DFT results

Crystal & Symmetry & Case & Theory & Calculated band gap [eV] & measured \\
\hline
hexagonal ordered GaSe0.5S0.5 & P-6m2 & - & GW (G0W0 from PBEsol) & 1.92 & - \\
trigonal HgCd2S2Se & P3m1 & at a pressure of 1 GPa & HSE06@PBE & 0.98 & - \\
magnesium metagermanate ilmenite & - & using the MgCoO3 cell parameters & GGA-PBE & 4.10 & unstrained MgGeO3 (Pbca): optical gap 5.68 eV (polycrystal, 295 K, diffuse reflectance) \\
tetragonal cesium lead iodide (CsPbI3) & I4/mcm & - & GGA-PBE & 1.60 & - \\